First-principles data

Within MS1, LaScTa₂O₈ in No. 3 is found to have a ΔE_mix vs. P2/c LaTaO₄ and P2/c ScTaO₄ of 45.34 meV/atom.
Within r2SCAN+rVV10, TiTaCo₂Al₄ in No. 99 is found to have a DOS near EF (about ±0.4 eV) of 0.613 states/eV per atom.
Within vdW-DF-cx, the RuPt₈ (110) surface in No. 139 (17.6 Å film) (remark: doubtful: it includes the strain energy of another functional's geometry) is found to have a specific surface energy of 2.39 J/m².
Within HISS, Re on the Sn site in alpha-PbO2-type SnO₂ (1 in 8) (remark: doubtful) is found to have a theoretical width of the largest electronic gap close to EF of 2.577 eV. Experimentally, SnO2 (Pbcn) has a band gap of 3.74 eV (film, optical transmission).
Sc substituting for Ca in CaMg2La in Fm-3m (1 in 8) was studied in BEEF-vdW (remark: doubtful: it includes the strain energy of another functional's geometry), where its ΔE_sub equals 0.30 eV.
Ge on the P site (site 4 of 5) in In₄Al₂NP₅ in No. 6 (1 in 10) was studied in vdW-DF-cx (remark: doubtful: it includes the strain energy of another functional's geometry), where its ΔE_sub equals 1.42 eV.
Within HSE06, the Y₂Zn₂Al (100) surface in No. 127 (6.9 Å film) is found to have a theoretical E_gap of 0.00 eV.
A neutral Pt vacancy in Pt₂NiGe₄ in No. 166 (28-atom cell, from the pure elements) was studied in r2SCAN+rVV10, where its defect formation enthalpy ΔHf equals 1.78 eV.
Bi on the Se site (site 3 of 3) in BaSe₃ in No. 7 (1 in 24) was studied in PET-OMat-S (machine-learned potential), where its ΔE_sub equals 0.91 eV.
Mg7CuPb4 in Imm2 (middle pair) was studied in vdW-DF3-opt2 (remark: doubtful: it includes the strain energy of another functional's geometry), where its pair binding energy (negative = bound) equals 0.062 eV.
Sb substituting for S in BaPdS2 in Cmcm (1 in 16) was studied in PBEsol, where its total spin moment per cell equals 1.001 μ_B and its maximum site-projected spin moment equals 0.238 μ_B.
Hf₃ZrGaSi in No. 5 was studied in r2SCAN, where its bulk elastic modulus equals 131 GPa.
A neutral Sc antisite on the In site (site 2 of 3) in Sc₃In₃AlN₇ in No. 160 (42-atom cell, from the pure elements) was studied in r2SCAN, where its defect formation enthalpy ΔHf equals -4.63 eV.
Within rev-vdW-DF2, the SrAu₃Si₂ (100) surface in No. 12 (14.6 Å film) is found to have a work function of 3.99 eV.
Within HSE06, a (110) film of Nb₅Pd₄As₄ (about 7 Å thick) is found to have a DOS near EF (about ±0.2 eV) of 0.326 states/eV per atom.
Within DD-RSH-CAM, Cd on the Hg site in MgHgZnTe₃ in No. 8 (1 in 6) is found to have a theoretical width of the largest electronic gap close to EF of 1.972 eV and a theoretical E_gap (HOMO-LUMO) of 1.972 eV.
Within PET-OMat-S (machine-learned potential), a neutral native Rb interstitial in Rb₂CdSn in No. 63 (32-atom cell, from the pure elements) is found to have a defect formation enthalpy ΔHf of 1.07 eV.
Within PBEsol, Li₂Sc₂TiRu₃O₁₂ in No. 1 is found to have a net spin moment of 0.13 μB per atom.
the Ta₅Ru₆Cu (001) surface in No. 71 (19.7 Å film) was studied in rev-vdW-DF2 (remark: doubtful: it includes the strain energy of another functional's geometry), where its specific surface energy equals 2.74 J/m².
Cs₂RbCr₃Se₆ in No. 8 was studied in PET-OMat-S (machine-learned potential), where its cell volume per atom equals 26.4 Å³ per atom.
the Cs₂TiClBr₅ (100) surface in No. 107 (3.7 Å film) was studied in HSE06, where its ionization potential equals 7.03 eV.
Vanadium on the Se site in AgGaSe₂O₈ in No. 12 (1 in 8) was studied in r2SCAN, where its a equals 8.210 angstrom, its lattice parameter b equals 5.443 angstrom, its lattice constant c equals 7.141 angstrom, its average of the 4 shortest interatomic distances from the doping site equals 1.712 angstrom and its volume change per atom equals -0.046 %.
Mo substituting for Sr in SrSiO3 in Pm-3m (1 in 7) was studied in PBEsol, where its theoretical width of the largest electronic gap close to EF equals 2.132 eV and its theoretical E_gap (HOMO-LUMO) equals 0.000 eV.
Within r2SCAN+D3(BJ), a sheet of TaBSe in No. 166 (2 layers) (remark: doubtful) is found to have a work function of 4.85 eV.
Ba2ScTaO6 in P4/mmm was studied in LDA, where its theoretical width of the largest electronic gap close to EF equals 0.945 eV and its theoretical E_gap (HOMO-LUMO) equals 0.945 eV. Experimentally, Ba2ScTaO6 (Fm-3m) has a band gap of 4.66 eV (powder, diffuse reflectance).
Within HSEsol, the Ba₂AuSe (001) surface in No. 59 (9.4 Å film) is found to have a work function of 2.28 eV.
A neutral Co antisite on the Ti site in Ti₆Co₇Al₁₆ in No. 225 (29-atom cell, from the pure elements) was studied in PET-OMat-S (machine-learned potential), where its defect formation enthalpy ΔHf equals 0.52 eV.
A neutral Ge-on-Pd antisite (site 3 of 3) in RuPd5GeSi2 in Amm2 (36-atom cell) was studied in SCAN, where its DOS near EF (about ±0.4 eV) equals 0.339 states/eV per atom.
Within LDA, the K₂SrCd₂O₄ (010) surface in No. 12 (3.7 Å film) is found to have an ionization potential of 3.61 eV.
Within optB88-vdW, β-Cr₂N is found to have a DOS near EF (about ±0.4 eV) of 1.116 states/eV per atom.
Hf substituting for Ca in BaCaPt2Ga2 in P-3m1 (1 in 4) was studied in LDA, where its DOS near EF (about ±0.4 eV) equals 0.621 states/eV per atom.
the LaIrRhSb₂ (100) surface in No. 129 (4.6 Å film) was studied in r2SCAN+SOC, where its work function equals 3.67 eV.